Computed values

r2SCAN meta-GGA predicts that SnSi3Ge4 (P-4m2) (+0.8% uniaxial strain along [001]) has a mean atomic volume of 23.1 Å³ per atom. GGA-PBE predicts that ordered Ga0.5Al0.5As0.25P0.75 (Fmm2, No. 42) (uniaxial strain ∥ [010]: +1%) has a mean atomic volume of 21.6 Å³ per atom. r2SCAN meta-GGA gives In5Sn (R32, No. 155) a mean atomic volume of 26.6 Å³ per atom. PET-OMAD-S (machine-learned potential) predicts that ScTaNb2Mn2 (Imm2, No. 44) (at p = 10 GPa) has a mean atomic volume of 15.0 Å³ per atom. MACE-MPA-0 (machine-learned potential) gives ordered In0.75Ga0.25P0.5As0.5 (Cm, No. 8) (uniaxial strain ∥ [010]: -0.5%) a mean atomic volume of 26.6 Å³ per atom. MS2 gives zinc-blende titanium monocarbide a mean atomic volume of 13.1 Å³ per atom. Measurements on TiC (Fm-3m) find a volume of 10.13 Å³/atom (diffraction). GGA-PBE predicts that orthorhombic nickel germanide (Pnma, No. 62) ((010)-plane biaxial strain: +1.6%) has a mean atomic volume of 13.9 Å³ per atom. In the lab, unstrained NiGe (Pnma) shows a volume of 13.40 Å³/atom (diffraction). PET-MAD-S 1.6 (machine-learned potential) gives Zr (Fm-3m) a mean atomic volume of 23.6 Å³ per atom. When Zr (Im-3m) is measured, the volume is 23.72 Å³/atom (diffraction).